LaTiO3 (P3m1) was studied in PBE, where its average volume per atom equals 13.5 Å³/atom. In experiments on LaTiO3 (Pm-3m), the volume is 12.05 Å³/atom (diffraction).
Within GFN1-xTB (tight binding), In$_{5}$P$_{2}$As$_{3}$ (Imm2, orthorhombic) is found to have an average volume per atom of 27.4 Å³/atom.
Within PET-OMAD-S+D3(BJ) (machine-learned potential), CsCNS (Pnma, orthorhombic) is found to have an average volume per atom of 24.0 Å³/atom. Experiment gives it a volume of 26.31 Å³/atom (diffraction).
Within LDA+U, RbCaF3 (Pm-3m) is found to have an average volume per atom of 16.5 Å³/atom. Experimentally, it has a volume of 17.56 Å³/atom (diffraction).
gamma-TiH (P42/mmc) (+1.5% biaxial strain in the (001) plane) was studied in PW91, where its average volume per atom equals 10.2 Å³/atom.
Lu$_{2}$O$_{2}$S (lutetium oxysulfide) (P-3m1, trigonal) was studied in SevenNet-0 (machine-learned potential), where its average volume per atom equals 15.4 Å³/atom.
Ru2PtCoAl2 (P4mm) was studied in PBE, where its average volume per atom equals 13.5 Å³/atom.
Within PBEsol, Al6P5As (P3m1) is found to have an average volume per atom of 20.9 Å³/atom.
Within PBE+D3(BJ), Cu2CdSiSe4 (I-4) is found to have an average volume per atom of 22.5 Å³/atom.
NiAgCu4Al2 (R3m) was studied in PET-OMat-S (machine-learned potential), where its average volume per atom equals 13.0 Å³/atom.
NiFe$_{2}$Ru (P4/mmm, tetragonal) was studied in PBEsol, where its average volume per atom equals 11.5 Å³/atom.
Within r2SCAN, A15 Nb3Sn (Pm-3n) is found to have an average volume per atom of 18.6 Å³/atom. When it is measured, the volume is 18.64 Å³/atom (diffraction).
In$_{7}$Au$_{4}$Sb (R3m, rhombohedral) was studied in PBE, where its average volume per atom equals 25.2 Å³/atom.
AsGaS2Te (Imm2, No. 44) was studied in r2SCAN, where its average volume per atom equals 27.7 Å³/atom.
HgAgAsTe$_{3}$ (Cc, monoclinic) was studied in r2SCAN, where its average volume per atom equals 30.8 Å³/atom.
NaInW2O8 (P2) was studied in MACE-MPA-0 (machine-learned potential), where its average volume per atom equals 12.8 Å³/atom. As measured, NaInW2O8 (P2/c) has a volume of 12.27 Å³/atom (diffraction).
Within PBEsol, NaYSi2O6 (P4/mmm) is found to have an average volume per atom of 9.0 Å³/atom.
Tl2NiGaF7 (Imma) was studied in PBE+U, where its average volume per atom equals 15.7 Å³/atom.
Within r2SCAN, hexagonal cadmium telluride (under 1.5 GPa pressure) is found to have an average volume per atom of 34.1 Å³/atom. In the lab, CdTe (F-43m) at ambient pressure shows a volume of 34.01 Å³/atom (diffraction).
Within MACE-MPA-0 (machine-learned potential), Mg2PbSbBr3 (P4/mmm) (at 1 GPa) is found to have an average volume per atom of 30.2 Å³/atom.
Within PET-OMat-S (machine-learned potential), Rh$_{2}$PtRu$_{3}$ (P3m1, trigonal) (-3% equibiaxial strain in (0001)) is found to have an average volume per atom of 13.7 Å³/atom.
Within CHGNet 0.3.0 (machine-learned potential), rock-salt HfC (Fm-3m) is found to have an average volume per atom of 12.6 Å³/atom.
rutile germania (P4$_{2}$/mnm, tetragonal) (uniaxial strain ε = +0.8% along [100]) was studied in PBE, where its average volume per atom equals 9.8 Å³/atom. Experiment gives unstrained GeO2 (P42/mnm) a volume of 9.20 Å³/atom (diffraction).
rock salt germanium monosulfide (Fm-3m, cubic) (under 2.5 GPa pressure) was studied in PBEsol, where its average volume per atom equals 18.4 Å³/atom. In the lab, GeS (Pnma) at ambient pressure shows a volume of 20.48 Å³/atom (diffraction).